First-principles data

PBE+D3(BJ) predicts that SnPtS4 (space group C2/m) has an electron effective mass m* of 0.41 mₑ.
PBE predicts that Li2Be2GeS (space group P4mm) has an electron effective mass m* of 0.56 mₑ.
r²SCAN predicts that BeSeO4 (space group I-4) has an electron effective mass m* of 0.73 mₑ.
PBE gives B2 Ca1 O6 Sn1 (space group R-3, No. 148) (-1.5% biaxial (10-10) strain at constant perpendicular cell length) an electron effective mass m* of 0.72 mₑ.
PBE predicts that P2 Pt1 Se6 Sn1 (space group C2, No. 5) ([001] axis strained uniaxially by +0.5%) has an electron effective mass m* of 0.54 mₑ.
PBE gives ScSn2BiO6 (space group Imm2) (remark: doubtful: the gap is so narrow that the bands may be inverted) an electron effective mass m* of 0.62 mₑ.
PBEsol predicts that Ga1 N6 Sc5 (space group P-6m2, No. 187) ([0001] axis strained uniaxially by +1.5%) has an electron effective mass m* of 0.52 mₑ.
PBE gives Ba3 Hf1 O9 Ti2 (space group Pmm2, No. 25) (uniaxial [010] strain of +1.6%, laterally clamped) an electron effective mass m* of 0.84 mₑ.
AM05 predicts that ordered PbZr$_{0.5}$Ti$_{0.5}$O$_{3}$ (space group R3m, No. 160) (uniaxial [0001] strain of -3%, laterally clamped) (remark: doubtful) has an electron effective mass m* of 1.06 mₑ.
PBE+D3(BJ) gives InGa5N6 (space group Cm) (+3% uniaxial strain along [100], other dimensions held) an electron effective mass m* of 0.12 mₑ.
As measured, In0.5Ga0.5P (alloy, F-43m) has an electron mass of 0.092 m_e (film, optically detected cyclotron resonance). optB88-vdW predicts that ordered In$_{0.5}$Ga$_{0.5}$P (space group P3m1, No. 156) has an electron effective mass m* of 0.07 mₑ.
AM05+U gives Cu2ScGaO4 (space group P-3m1) an electron effective mass m* of 0.45 mₑ.
LDA gives C2 Si1 Ti1 (space group P3m1, No. 156) (at 6 gigapascals) an electron effective mass m* of 0.88 mₑ.
r²SCAN predicts that SnGe2SiO8 (space group Imm2) (at 8 GPa) has an electron effective mass m* of 0.30 mₑ.
r²SCAN gives As1 B2 Ga1 Sb2 (space group Imm2, No. 44) an electron effective mass m* of 0.31 mₑ.
PBEsol gives Pb2CaMoO6 (space group Fm-3m) an electron effective mass m* of 0.69 mₑ.
PBE predicts that ordered Mg$_{0.5}$Zn$_{0.5}$Se$_{0.25}$Te$_{0.75}$ (space group Fmm2, No. 42) has an electron effective mass m* of 0.13 mₑ.
LDA predicts that InScO3 (space group R3c) (at 15 GPa) has an electron effective mass m* of 0.42 mₑ.
mBJ predicts that ordered YTa$_{0.5}$Nb$_{0.5}$O$_{4}$ (space group C2, No. 5) has an electron effective mass m* of 3.27 mₑ.
r²SCAN predicts that manganite (HMnO$_{2}$) (+2.25% [100]/[010] shear strain) has an electron effective mass m* of 1.55 mₑ.
PBEsol gives Al1 In2 O6 Sc1 (space group R3, No. 146) (+2.4% equibiaxial strain in (10-10)) an electron effective mass m* of 0.31 mₑ.
LDA predicts that ZnGeN2 (space group R-3m) (+1.5% biaxial strain in the (10-10) plane) has an electron effective mass m* of 0.42 mₑ.
PBEsol gives Al1 O7 Si2 Y1 (space group C2, No. 5) an electron effective mass m* of 0.48 mₑ.
PBEsol predicts that Sr2AlNbO6 (space group P4/mmm) (remark: doubtful) has an electron effective mass m* of 0.40 mₑ.
LDA gives B3 N4 Sc1 (space group Imm2, No. 44) (at 3 gigapascals) an electron effective mass m* of 0.60 mₑ.
PBEsol predicts that rhombohedral lithium niobate (space group R3c, No. 161) (remark: doubtful) has an electron effective mass m* of 1.31 mₑ.
rSCAN predicts that Li5 O5 Ta1 (space group C2/m, No. 12) ([100] axis strained uniaxially by +0.8%) (remark: doubtful) has an electron effective mass m* of 0.97 mₑ.
r2SCAN+rVV10 gives La2BiAlO6 (space group C2/m) an electron effective mass m* of 1.10 mₑ.
PBEsol gives ordered Sr$_{0.5}$Ca$_{0.5}$Hf$_{0.5}$Zr$_{0.5}$O$_{3}$ (space group F-43m, No. 216) (at 3 gigapascals) an electron effective mass m* of 0.48 mₑ.
PBEsol predicts that thorium dioxide (space group Fm-3m, No. 225) (+2% biaxial (001) strain at constant perpendicular cell length) (remark: doubtful) has an electron effective mass m* of 1.47 mₑ.
PBEsol predicts that Ga1 S3 Sb1 (space group R3c, No. 161) (at 0.5 gigapascals) (remark: doubtful) has an electron effective mass m* of 0.88 mₑ.
LDA gives Ga3AlO6 (space group Cm) (-1% uniaxial strain along [010]) an electron effective mass m* of 0.28 mₑ.